Computed values

| crystal | space group | system | functional | remark | result | measured |
|---|---|---|---|---|---|---|
| In3Al2GaP3As3 | Cm | uniaxially strained by -3% along [001], zero transverse strain | PBE | - | hole conductivity effective mass (directional harmonic mean) 0.212 m₀; total energy per atom referenced to zero strain 8.450 meV per atom; uniaxial stress σ (positive in tension) -3.688 GPa | - |
| Co3Au3Sn2 | Amm2 | -2% [100] uniaxial strain | PBEsol | - | mean atomic volume 16.2 Å³/atom | - |
| V3Cu3Sn2 | P-6m2 | lattice parameters set to Mn3Cu3Sn2 values | PBE | - | DOS(EF) 0.797 states/eV per atom | - |
| CdZn3O4 | P3m1 | - | GW (G₀W₀@PBE) | - | calculated bandgap 0.81 eV | CdZn3O4 (alloy, P63mc): band gap 2.46 eV (film, near-band-edge luminescence) |
| AlBAs2 | R3m | - | PBE | - | lattice parameter along the a axis 3.719 angstrom; cell length c 18.74 angstrom; mass density 4.165 g/cm3; mean nearest-neighbour distance 2.199 angstrom; shortest As nearest-neighbour distance 2.088 angstrom; longest As–X distance (X = first-shell neighbor) 2.486 angstrom | - |
| Pb4SnSe4Te | R3m | ε_biax = -2.25% in the (0001) plane, all other strains zero | LDA | - | total energy per atom referenced to zero strain 11.79 meV per atom; ⟨σ∥⟩ (tension positive) -3.096 GPa | - |
| WMoC2 | Pmm2 | +1.12% shear deformation between [100] and [010] | r2SCAN | - | N(E) within ~0.2 eV of EF 0.172 states/eV per atom; ⟨vF⟩ 5.066 10⁵ m/s; total energy per atom referenced to zero strain 1.185 meV per atom; shearing stress 3.251 GPa | - |
| TiVO4 | Cmmm | - | BLYP | - | N(E) within ~0.2 eV of EF 0.495 states/eV per atom; spin polarization near EF 99.84 %; maximum local spin moment 0.948 Bohr magnetons | - |
| CuO | P42/mmc | (001) biaxial strain, ε = -2.4% | PBE | - | N(E) within ~0.2 eV of EF 0.565 states/eV per atom; ⟨vF⟩ 2.979 10⁵ m/s | - |
| ZrWN2 | P-6m2 | - | PBEsol | - | mean atomic volume 12.6 Å³/atom | - |
| Li2Zn3Te4 | P-43m | (111) biaxial strain, ε = +1.6% | PBE0@PBE | - | calculated bandgap 2.79 eV | - |
| cubic BaZrO3 | Pm-3m | -1.6% uniaxial strain along [110] | PBEsol | - | calculated minimum direct band gap 3.197 eV | unstrained BaZrO3 (cubic perovskite, Pm-3m): smallest direct gap 5.3 eV (Gamma-Gamma) |
| rock-salt NdS | - | (001) biaxial strain, ε = -1% | PET-OMat-S (machine-learned potential) | - | total energy per atom referenced to zero strain 3.385 meV per atom; ⟨σ∥⟩ (tension positive) -2.348 GPa | - |
| Pb3Zr2TiO9 | Amm2 | - | PBE | - | calculated bandgap 2.69 eV | - |
| Ba2PbSnO6 | Fm-3m | - | HSE06 | - | calculated minimum direct band gap 0.358 eV | - |
| Al2NP | R3m | - | LDA | - | min. optical phonon freq. at Γ (imag. as negative) 149.6 cm^-1 | - |
| CuCrS2 | R-3m | -1% [0001] uniaxial strain | MACE-MPA-0 (machine-learned potential) | - | mean atomic volume 18.6 Å³/atom | unstrained CuCrS2 (R3m): volume 16.35 Å³/atom (diffraction) |
| full-Heusler VFe2Al | - | (110) biaxial strain, ε = -1% | PBE | - | calculated bandgap 0.00 eV | - |
| Al3P2As | C222 | (001) biaxial strain, ε = +2.4% | PBEsol | - | calculated bandgap 1.13 eV | - |
| B3 AlSb | - | - | PBE | - | hole conductivity effective mass (directional harmonic mean) 0.165 m₀ | hole mass 0.4 m_e (mean value) |
| Pd3AgCu2Sn2 | Pm | - | MACE-MPA-0 (machine-learned potential) | - | GH 28.63 GPa; polycrystalline Young's modulus (Hill) 78.70 GPa; Poisson's ratio (Voigt–Reuss–Hill average) 0.374; polycrystalline longitudinal sound velocity 3.761 km s⁻¹; aggregate shear-wave velocity VS 1.685 km s⁻¹; elastic Debye temperature θD 223.2 K | - |
| Hf2Ti6CN3 | C2/m | -3% [100] uniaxial strain | PET-MAD-S 1.6 (machine-learned potential) | - | total energy per atom referenced to zero strain 1.448 meV per atom; uniaxial stress σ (positive in tension) 0.797 GPa | - |
| Ti2WMoAl12 | I4/mmm | at 9 GPa | PBEsol | - | lattice parameter along the a axis 5.254 angstrom; cell length c 16.46 angstrom; mass density 5.112 g/cm3; mean nearest-neighbour distance 2.627 angstrom; shortest Al nearest-neighbour distance 2.627 angstrom; longest Al–X distance (X = first-shell neighbor) 2.785 angstrom | - |
| NaLiMn3O6 | C2 | +2% uniaxial strain along [100] | PBEsol | - | calculated bandgap 0.34 eV | - |
| CdZnS2 | P3m1 | - | PW91 | - | hole conductivity effective mass (directional harmonic mean) 0.404 m₀ | - |
| InBAl2P4 | P3m1 | - | GFN1-xTB (tight binding) | - | mean atomic volume 20.3 Å³/atom | - |
| Mg2HgZn3Te6 | P3m1 | - | LDA | doubtful: it includes the strain energy of another functional's geometry | E_form -0.47 eV atom⁻¹ | - |
| CsCoPO4 | P21 | - | PBE+U | - | mean atomic volume 17.4 Å³/atom | CsCoPO4 (P21/c): volume 16.73 Å³/atom (diffraction) |
| orthorhombic PtGe | - | (001) biaxial strain, ε = +1% | LDA | - | N(E) within ~0.2 eV of EF 0.253 states/eV per atom | - |
| In2GaAl3P6 | Cm | - | PBE | - | calculated bandgap 1.47 eV | - |
| Hf2Cd | I4/mmm | - | rVV10 | - | N(E) within ~0.2 eV of EF 0.671 states/eV per atom; ⟨vF⟩ 3.493 10⁵ m/s | - |
| BAs | P63/mmc | (0001) biaxial strain, ε = +1.5% | LDA | - | total energy per atom referenced to zero strain 10.99 meV per atom; ⟨σ∥⟩ (tension positive) 6.648 GPa | - |